First-principles data

We ran WC on Cd5ZnS4Se2 (space group No. 25) and found that its calculated band gap is 0.96 eV.
When LiFeCl4 (space group No. 82) is calculated with HISS (remark: doubtful: it relaxed to a cell whose proportions differ from the given one's by over 8%), the hole mass (harmonic mean over directions) is 1.884 m_e, the shear modulus (Hill average) is 2.41 GPa, the Young's modulus (Hill average) is 5.87 GPa, the elastic constant C11 is 5.86 GPa, the elastic constant C12 is 0.30 GPa and the elastic constant C13 is 3.79 GPa.
When Al2C (space group No. 194) is calculated with DFT (r2SCAN) (remark: doubtful: it includes the strain energy of another functional's geometry), the formation energy is -0.10 eV/atom.
When AgAlGeS4 (space group I-4) is calculated with DFT-PBEsol, the formation energy is -0.59 eV/atom.
When Cu2AgSbTe4 (space group No. 12) is calculated with hybrid DFT (HSE06), the density of states within about 0.4 eV of the Fermi level is 0.331 states/eV per atom and the highest zone-centre vibration of the computed cell is 210.6 cm⁻¹.
When Mg2Mn3O8 (space group No. 186) is calculated with DFT (r2SCAN) (remark: doubtful: the cells may differ in a second way, such as a distortion that only some of them made, so their differences needn't come from the stated change), the lowest optical phonon at the zone centre (negative if imaginary) is 94.91 cm⁻¹.
When ilmenite-type magnesium metagermanate (space group No. 148) is calculated with PET-OMat-S+D3(BJ) (machine-learned potential), the mean lattice thermal conductivity at 300 K is 15.25 W/(m K), the lattice thermal conductivity across the c axis at 300 K is 16.11 W/(m K), the lattice thermal conductivity along the c axis at 300 K is 13.55 W/(m K) and the mean lattice thermal conductivity at 300 K with a single isotope of each element is 15.66 W/(m K).
When TaRh2 (space group No. 63) (biaxial ε∥ = -2.4%, (010) plane) is calculated with DFT-PBEsol, the calculated band gap is 0.00 eV.
We ran DFT-PBEsol on LaPd2Al3 (space group No. 191) and found that its formation energy is -0.85 eV/atom.
When Cr4Ru (space group I4/m) (-1% biaxial strain in the (001) plane) is calculated with WC, the calculated band gap is 0.00 eV.
When magnesium metavanadate (MgV2O6) (space group No. 12) (uniaxial strain ε = -2.4% along [100]) is calculated with DFT-PBEsol (remark: doubtful: a label or description may not fit the structure that was computed), the lattice constant a is 9.656 Å, the lattice constant b is 3.486 Å, the lattice constant c is 6.985 Å, the density is 3.183 g/cm³, the mean distance to the nearest neighbour is 1.734 Å and the shortest distance from Mg to its first shell of neighbours is 2.020 Å. In experiments on MgV2O6 (monoclinic brannerite-type, C2/m), a = 9.296, b = 3.5, c = 6.741 Å (powder XRD, on the paper's own axes).
When Mg2PbSeS2 (space group No. 12) is calculated with DFT (r2SCAN) (remark: doubtful), the electron effective mass is 0.40 m_e.
We ran DFT-PBEsol on ScAlCO (space group No. 166) and found that its volume is 11.5 Å³/atom. Experiment gives ScAlCO (R-3m) a volume of 11.55 Å³/atom (293 K, diffraction).
When ordered CuIn0.5Ga0.5 (space group No. 123) is calculated with DFT-PBEsol, the Drude plasma energy (mean over directions) is 8.128 eV, the Drude plasma energy (in the basal plane) is 8.693 eV, the Drude plasma energy (along c) is 6.858 eV, the resistivity times mean free path, ρλ (mean over directions) is 8.251 10⁻¹⁶ Ω m², the resistivity times mean free path, ρλ (in the basal plane) is 7.519 10⁻¹⁶ Ω m² and the resistivity times mean free path, ρλ (along c) is 10.24 10⁻¹⁶ Ω m².
We ran r2SCAN+rVV10 on ordered Cs1.5Rb0.5AgBi (space group No. 6) and found that its electron effective mass is 0.21 m_e.
We ran r2SCAN+rVV10 on NiPt3Co4 (space group C222) and found that its formation energy is -0.09 eV/atom.